{"compound": "Pd4PtCu", "space_group": "P2/m", "method": "r²SCAN", "mean Bader charge (Pd) [e]": -0.02, "mean Bader charge (Pt) [e]": -0.28, "mean Bader charge (Cu) [e]": 0.36}
{"compound": "C13H21NO3", "space_group": "P21", "method": "r2SCAN+rVV10", "formation energy [eV per atom]": -0.3}
{"compound": "LiCr2F6", "space_group": "Pc", "method": "HSE06", "theoretical band gap [eV]": 2.6}
{"compound": "InPuSn2Br8", "space_group": "P-1", "method": "r2SCAN+U", "magnetisation [T]": 0.13}
{"compound": "CaZnOS", "space_group": "Cmc21", "method": "r²SCAN", "nearest neighbours (Zn–O) [Å]": 1.91, "nearest neighbours (Ca–O) [Å]": 2.27, "nearest neighbours (Zn–S) [Å]": 2.38}
{"compound": "ZrSnSb", "space_group": "Fddd", "method": "r²SCAN", "mean Bader charge (Zr) [e]": 1.17, "mean Bader charge (Sn) [e]": -0.47, "mean Bader charge (Sb) [e]": -0.70}
{"compound": "La2MgCo2", "space_group": "Cmmm", "method": "r²SCAN", "volume [Å³ per atom]": 25}
{"compound": "PtN2S2", "space_group": "C2/m", "method": "r2SCAN+rVV10", "mean Bader charge (Pt) [e]": 0.54, "mean Bader charge (N) [e]": -0.01, "mean Bader charge (S) [e]": -0.26}
{"compound": "CaSnBi2", "space_group": "P4/mmm", "method": "HSE06", "theoretical band gap [eV]": 0.0}
{"compound": "Y4CSeS2", "space_group": "P2/m", "method": "r²SCAN", "mean interband ε2 from 800 to 2500 nm": 12}
{"compound": "Zr6CoZn2", "space_group": "P-62m", "method": "r²SCAN", "states at the Fermi level per eV per atom of its element (Zr 4d)": 1.22, "states at the Fermi level per eV per atom of its element (Co 3d)": 0.48, "states at the Fermi level per eV per atom of its element (Zn 3d)": 0.026}
{"compound": "Ta6Nb5Al", "space_group": "Immm", "method": "r²SCAN", "electrons per atom (filled shells, Ta 5d)": 4.0, "band centre from the Fermi level (filled shells, Ta 5d) [eV]": -1.73, "electrons per atom (filled shells, Nb 4d)": 4.3, "band centre from the Fermi level (filled shells, Nb 4d) [eV]": -1.73, "electrons per atom (filled shells, Al 3p)": 2.3, "band centre from the Fermi level (filled shells, Al 3p) [eV]": -2.78}
{"compound": "Ag6Br5Cl", "space_group": "P3m1", "method": "r2SCAN + spin-orbit coupling", "valence spin splitting [meV]": 0.00, "conduction spin splitting [meV]": 0.00}
{"compound": "Ca5ZnGa4", "space_group": "P4/mmm", "method": "r²SCAN", "elastic constant (C11) [GPa]": 58.9, "elastic constant (C12) [GPa]": 31.7, "elastic constant (C13) [GPa]": 32.3, "elastic constant (C33) [GPa]": 58.7, "elastic constant (C44) [GPa]": 43.7, "elastic constant (C66) [GPa]": 43.4}
{"compound": "Y2Si(PO4)2(P2O7)", "space_group": "P21212", "method": "r²SCAN", "electrons per atom (filled shells, O 2p)": 5.0, "band centre from the valence band top (filled shells, O 2p) [eV]": -2.73}
{"compound": "LaCoZn2Ga", "space_group": "P4/mmm", "method": "r²SCAN", "reflectance (450 nm) [%]": 45, "reflectance (550 nm) [%]": 51, "reflectance (633 nm) [%]": 51, "reflectance (650 nm) [%]": 50}
{"compound": "Rb2GeTeSe2", "space_group": "C2/m", "method": "r2SCAN+rVV10", "volume [Å³ per atom]": 36}
{"compound": "C8H7CuO2S", "space_group": "Pc", "method": "r2SCAN+rVV10", "field gradient Vzz (Cu) [×10²¹ V/m²]": 12.1, "field gradient's asymmetry (Cu)": 0.07, "quadrupole coupling size (Cu) [MHz]": 64.4, "highest NQR line (Cu) [MHz]": 32.2, "field gradient Vzz (S) [×10²¹ V/m²]": 15.9, "field gradient's asymmetry (S)": 0.27}
{"compound": "RhSn4", "space_group": "Ccce", "method": "r²SCAN", "states at Fermi level with spin-orbit coupling [per eV per atom]": 0.39}
{"compound": "La3Rh4Bi2Sb2", "space_group": "P-3m1", "method": "r²SCAN", "bulk modulus [GPa]": 92}
{"compound": "Ba2Mg3Au2", "space_group": "C2/m", "method": "r²SCAN", "remark": "metallic, and in good metals electrons carry most of the heat", "bulk over shear modulus": 2.22, "longitudinal sound speed [km/s]": 2.97, "transverse sound speed [km/s]": 1.58, "mean sound speed [km/s]": 1.76, "Debye temperature [K]": 171, "minimum lattice thermal conductivity [W/(m K)]": 0.36}
{"compound": "Pb5CuBr12", "space_group": "C2/m", "method": "r2SCAN+U+rVV10", "energy above hull [meV/atom]": 59, "density [g/cm³]": 5.68, "formation energy with spin-orbit coupling [eV/atom]": -0.818}
{"compound": "Zr2Fe3Si", "space_group": "P63/mmc", "method": "r²SCAN", "electrons per atom (filled shells, Zr 4d)": 3.2, "band centre from the Fermi level (filled shells, Zr 4d) [eV]": -2.32, "electrons per atom (filled shells, Fe 3d)": 6.8, "band centre from the Fermi level (filled shells, Fe 3d) [eV]": -2.42, "electrons per atom (filled shells, Si 3p)": 3.2, "band centre from the Fermi level (filled shells, Si 3p) [eV]": -3.70}
{"compound": "ZrIrPdIn", "space_group": "F-43m", "method": "r²SCAN", "remark": "metallic, and in good metals electrons carry most of the heat", "bulk over shear modulus": 5.02, "longitudinal sound speed [km/s]": 4.35, "transverse sound speed [km/s]": 1.73, "mean sound speed [km/s]": 1.96, "Debye temperature [K]": 224, "minimum lattice thermal conductivity [W/(m K)]": 0.64}
{"compound": "CaPdNpO6", "space_group": "P-31c", "method": "r²SCAN", "nearest neighbours (Pd–O) [Å]": 2.01, "nearest neighbours (Np–O) [Å]": 2.07, "nearest neighbours (Ca–O) [Å]": 2.37}
{"compound": "Cs2RbMg2Br7", "space_group": "I4/mmm", "method": "r2SCAN+rVV10 shifted to the HSE06 gap", "refractive index at long wavelengths": 1.76, "electronic permittivity": 3.10, "refractive index at 589 nm": 1.79, "birefringence at long wavelengths": 0.003, "birefringence at 589 nm": 0.003, "Abbe number": 35}
{"compound": "ScMgCu4", "space_group": "F-43m", "method": "r²SCAN", "bulk modulus [GPa]": 114}
{"compound": "Rb2PuF6", "space_group": "P-3m1", "method": "r2SCAN+U", "electrons per atom (filled shells, F 2p)": 5.5, "band centre from the valence band top (filled shells, F 2p) [eV]": -3.02}
{"compound": "Hf6Zr2N", "space_group": "Fm-3m", "method": "r²SCAN", "elastic constant (C11) [GPa]": 157, "elastic constant (C12) [GPa]": 94.8, "elastic constant (C44) [GPa]": 78.3}
{"compound": "C14H14N4O6", "space_group": "P-1", "method": "r2SCAN+rVV10", "volume [Å³ per atom]": 9, "experiment": "volume 9.58 Å³/atom (150 K, diffraction)"}
{"compound": "La2Ir3CuSb4", "space_group": "P-4m2", "method": "r²SCAN", "quadrupole coupling size (Cu) [MHz]": 4.66, "highest NQR line (Cu) [MHz]": 2.33}
{"compound": "AgBi2RuO8", "space_group": "Cmmm", "system": "Ru-99 Mossbauer data", "method": "r²SCAN", "isomer shift against Ru metal (Ru) [mm/s]": -0.02, "quadrupole coupling (Ru) [mm/s]": -0.38, "field gradient Vzz (Ru) [×10²¹ V/m²]": -4.89, "field gradient's asymmetry (Ru)": 0.78}